Computed values

r2SCAN+rVV10 predicts that GdSeI [Pmmn] has a density of 5.59 g/cm³, an energy above competing phases of 7 meV/atom and a cohesive energy of 4.72 eV/atom.
r2SCAN+rVV10 gives triclinic K₂Te₇ [No. 2] (spin-paired calculation) a formation energy of -0.45 eV/atom.
r2SCAN+rVV10 predicts that orthorhombic Bi₃NF₆ [No. 57] has a shear modulus of 30 GPa and a Young's modulus of 78 GPa.
DFT-r2SCAN predicts that orthorhombic RbMnFeS₃ [No. 40] has a formation energy of -1.00 eV/atom.
DFT-PBE predicts that hexagonal Gd₂O₃ [No. 164] has a largest atomic moment of 6.77 μB, a magnetisation of 0.00 T and a lead of parallel spins over the best other order of -8 meV per magnetic atom.
DFT-PBE gives cubic KDyPt₄ [No. 216] a density of 14.06 g/cm³, an energy above competing phases of 69 meV/atom and a states at Fermi level of 0.88 per eV per atom.
r2SCAN0 predicts that orthorhombic BeSiF₆ [No. 44] has a calculated least direct gap of 11.05 eV, a density of 2.82 g/cm³ and an energy above competing phases of 89 meV/atom.
DFT-HSE06 predicts that monoclinic Pb₂ZnWO₆ [No. 8] has a calculated band gap of 3.48 eV.
a learned potential, on a structure that the potential relaxed and DFT didn't gives orthorhombic AgCuS [No. 63] a volume by a learned potential, on a structure that it relaxed and DFT didn't of 18.48 Å³ per atom, a formation energy by a learned potential, on a structure that it relaxed and DFT didn't of -0.159 eV per atom and an energy above rivals by a learned potential, on a structure that it relaxed and DFT didn't of 10 meV per atom. In experiments on it, the volume is 18.00 Å³/atom (diffraction).
DFT-r2SCAN gives LiCoSn4 [I4/mcm] a formation energy of -0.04 eV/atom.
DFT-r2SCAN predicts that tetragonal Sr₃Co₂N₃ [No. 139] has a largest atomic moment of 1.70 μB, a magnetisation of 0.00 T, a size of the spin polarisation at Fermi level of 0.0 % and a lead of parallel spins over the best other order of -200.6 meV per magnetic atom.
r2SCAN+D4 gives S2O3F4 [R3] a volume of 15.1 Å³/atom.
r2SCAN+U gives tetragonal KYCo₂O₅ [No. 123] a volume of 12.1 Å³/atom.
DFT-r2SCAN predicts that trigonal Li₆YBi₃ [No. 164] has a bulk modulus of 35 GPa.
DFT-r2SCAN predicts that orthorhombic Cs₃TaS₄ [No. 36] has a volume of 37.5 Å³/atom. As measured, Cs3TaS4 (Pnma) has a volume of 35.46 Å³/atom (153 K, diffraction).
DFT-HSE06 gives monoclinic BaSrTiO₄ [No. 4] a calculated band gap of 5.15 eV.
r2SCAN+rVV10 gives tetragonal MnNi₃P [No. 129] a largest atomic moment of 3.41 μB, a magnetisation of 0.00 T, a size of the spin polarisation at Fermi level of 0.0 % and a lead of parallel spins over the best other order of -29 meV per magnetic atom.
DFT-r2SCAN predicts that rhombohedral Na₂Pd₂Sn [No. 166] has a net magnetic moment of 0.00 μB/atom.
DFT-r2SCAN predicts that orthorhombic KNbO₃ [No. 46] has a volume of 14.9 Å³/atom. In the lab, KNbO3 (P4mm) shows a volume of 12.98 Å³/atom (diffraction).
DFT-HSE06 gives orthorhombic NaGdSiS₄ [No. 62] a largest atomic moment of 6.98 μB, a magnetisation of 0.48 T and a lead of parallel spins over the best other order of 0.0 meV per magnetic atom.
PBEsol+DMFT at 600 K, paramagnetic gives monoclinic MnVO₃ [No. 9] (double counting: following, kelvin: 600) a gap of the paramagnet by DMFT of 0.3 eV and a paramagnet's largest lasting local moment along one axis by DMFT of 4.8 μB.
DFT-r2SCAN predicts that orthorhombic TiGa₄ [No. 63] has a volume of 15.8 Å³/atom.
DFT-r2SCAN gives K2PbNi2(CN)4 [Fmm2] a formation energy of -0.13 eV/atom.
r2SCANh predicts that olivine-type Mg₂SnS₄ has a calculated least direct gap of 3.35 eV, a calculated band gap with spin-orbit coupling of 3.33 eV, a density of 3.22 g/cm³ and an energy above competing phases of 5 meV/atom. In experiments on Mg2SnS4 (Pnma), the band gap is 2.05 eV (orthorhombic, approximate) and the density is 3.237 g/cm³ (orthorhombic, single crystal, calculated from X-ray cell).
rev-vdW-DF2 gives SO2Cl2 [Fdd2] a net magnetic moment of 0.00 μB/atom.
r2SCAN+D4 predicts that TeO2 [P-421m] has an exfoliation energy of 17.5 meV/Å².
DFT-HSE06 predicts that orthorhombic Rb₂Ag₂HfSe₄ [No. 21] has a calculated band gap of 2.56 eV.
r2SCAN+D4 gives trigonal PoO₂ [No. 164] a formation energy of -0.78 eV/atom. As measured, PoO2 (Fm-3m) has a formation enthalpy of -60 kcal/mol (298 K).
DFT-r2SCAN predicts that tetragonal ordered Mg₀.₈Zn₀.₂O [No. 87] (spin-paired calculation) has a bulk modulus of 172 GPa.
DFT-r2SCAN gives orthorhombic SrNi₅GeSi₂ [No. 63] (spin-paired calculation) a formation energy of -0.51 eV/atom.
DFT-PBE predicts that tetragonal CsAlI₄ [No. 88] has a formation energy of -1.03 eV/atom.
DFT-PBEsol gives monoclinic KVO₃ [No. 15] a formation energy of -2.38 eV/atom. Experiment gives KVO3 (orthorhombic, Pbcm) a formation enthalpy of -1170 kJ/mol.